Simulation summary

[HSE12s] Ti₂FeRh₂CuAl₂ (P-4m2), neutral titanium on the rhodium site (site 1 of 2), supercell size: 32 atoms: average DOS within approximately ±0.4 eV of the Fermi level = 0.396 states/eV per atom, spin polarization ratio near the Fermi energy = 18.41 %, net spin magnetization integrated over the cell = 10.26 μ_B, highest spin moment of any atom = 2.812 μ_B
[r2SCAN+D3(BJ)] Hf₄NbC₂N₃ (Cm): formation enthalpy = -1.57 eV atom⁻¹
[vdW-DF-cx] BaMg₁₁Zn (P-1), neutral magnesium vacancy defect (next to 2 Ba, 9 Mg and 1 Zn), 26-atom simulation cell, with respect to the elemental phases (remark: doubtful: it includes the strain energy of another functional's geometry): defect formation enthalpy ΔHf = 1.07 eV
[r²SCAN] tetragonal PdO (P42/mmc), neutral Pd vacancy, 32-atom cell, O-rich: defect formation enthalpy ΔHf = 0.12 eV
[GFN1-xTB (tight binding)] In7P6As (R3m): elastic tensor component C44 = 19.60 GPa, polycrystalline Poisson's ratio ν (Hill average) = 0.349, empirical-model Hv = 3.327 GPa
[r2SCAN+rVV10] MnTa₂F₁₂ (P-1), 2D slab, number of layers: 1: cleavage energy = 0.28 J/m^2
[r²SCAN] Ag₃AsS₄ (Pmn2₁), (100) facet, t_film = 7.7 Å: VBM depth below vacuum = 6.01 eV
[r²SCAN] In3Al5P8 (R3m), neutral Al interstitial, 48-atom cell: largest displacement of a host atom = 0.212 angstrom
[HISS] AuInSn (P6₃mc): average DOS within approximately ±0.4 eV of the Fermi level = 0.351 states/eV per atom
[HSE] BaMoF₆, (11-20) thin film, roughly 11 angstroms thick, using the ordered phase's crystallographic axes, outermost fluorine atoms replaced by hydrogen: VBM depth below vacuum = 6.45 eV
[TM] ScV4Al8 (I4/mmm), Si substituting for Al (10-fold site), 1 in 16: average DOS within approximately ±0.4 eV of the Fermi level = 0.649 states/eV per atom
[r²SCAN] Y₂IrPt₃Al₄ (P-4m2), gallium substituting for aluminum (site 1 of 3), site fraction 1/16: substitution energy E_sub = 0.42 eV
[r²SCAN] RuCoNiAl, (100) thin film, t ≈ 7 Å, outermost Al atoms replaced with Ti: magnetic moment per atom = 0.69 Bohr magnetons per atom
[PET-OMat-S (machine-learned potential)] V₂TiO₅ (Cmcm): polycrystalline shear modulus in the Voigt-Reuss-Hill approximation = 66.10 GPa, E_Hill = 175.9 GPa, polycrystalline Poisson's ratio ν (Hill average) = 0.331, longitudinal sound speed in the polycrystalline material = 8.088 km s⁻¹, S-wave velocity of the polycrystalline material = 4.067 km s⁻¹, θD from the mean sound velocity = 594.2 K
[r²SCAN] LaFeSi₂ (Cmcm), (001) facet, t_film = 6.0 Å: magnetic moment per atom = 0.51 Bohr magnetons per atom
[r2SCAN+SOC] Pd₅Au₂Zn₂ (C2/m), neutral palladium vacancy defect (next to 3 Au, 6 Pd and 3 Zn), supercell size: 36 atoms: average DOS within approximately ±0.4 eV of the Fermi level = 0.463 states/eV per atom
[HSE] Cu₂GeS₃ (Cmc2₁): computed energy band gap = 1.65 eV; vs experiment: Cu2GeS3 (Cc): band gap = 1.59 eV (exciton photoluminescence)
[GGA-PBEsol] Y₂Fe₃Al (P6₃/mmc), (10-10) facet, t_film = 4.5 Å: magnetic moment per atom = 0.89 Bohr magnetons per atom
[r²SCAN] TiCoPtGa (I-4m2), (100) facet, t_film = 7.7 Å: work function Φ = 4.28 eV
[GGA-PBEsol] Sr3CoC3N3 (P63/m): formation enthalpy = -0.67 eV atom⁻¹
[r²SCAN] La₄Ce₂CoSn₂ (Amm2): magnetic moment per atom = 0.34 Bohr magnetons per atom
[r²SCAN] Pd₇SnP₂ (Fmmm), gold substituting for palladium (12-fold site), site fraction 1/21: length of lattice vector a = 5.692 angstrom, cell length b = 5.644 angstrom, unit-cell edge length c = 19.48 angstrom, mean dopant-site bond length (CN = 12) = 2.881 angstrom, relative change in volume per atom = 0.801 %
[HSEsol+SOC] MgScNi, (001) film, about 8 Å thick (on the ordered crystal's own axes): average DOS within approximately ±0.2 eV of the Fermi level = 0.688 states/eV per atom
[PET-MAD-S 1.6 (machine-learned potential)] Mg₂Sc₂Au₂AgZn (P-4m2), neutral magnesium vacancy defect, 32-atom simulation cell, with respect to the elemental phases: defect formation enthalpy ΔHf = 1.49 eV
[r2SCAN+rVV10] Sc₂Ge (P4/nmm), (100) facet, t_film = 10.1 Å: average DOS within approximately ±0.2 eV of the Fermi level = 0.878 states/eV per atom
[HSE06+D3(BJ)] ordered HfSe₁.₈Te₀.₂ (P3m1), chlorine substituting for selenium (site 1 of 9), site fraction 1/27 (remark: doubtful: it includes the strain energy of another functional's geometry): substitution energy E_sub = -0.14 eV
[HSE] Sr₂AgZn (Pm): cell volume per atom = 33.0 Å^3/atom
[PET-OMat-S (machine-learned potential)] ZrPd₉Sb₂ (P4/mmm), neutral palladium vacancy defect (site 1 of 4), 24-atom simulation cell, with respect to the elemental phases: defect formation enthalpy ΔHf = 2.07 eV
[GGA-PBEsol] Rh₂Ga₂Ge (P-3m1): lowest zone-centre optic mode frequency (negative when imaginary) = 122.2 cm⁻¹
[BEEF-vdW] B2 MnPd (Pm-3m), Si substituting for Pd, 1 in 16: average DOS within approximately ±0.4 eV of the Fermi level = 0.621 states/eV per atom, net spin magnetization integrated over the cell = 0.000 μ_B, highest spin moment of any atom = 3.952 μ_B
[HSE] Ag₄Cu (R-3m) (remark: doubtful: it includes the strain energy of another functional's geometry): formation enthalpy = 0.05 eV atom⁻¹
[LDA] TiPo (P6₃/mmc), (10-10) facet, t_film = 9.7 Å: work function Φ = 3.92 eV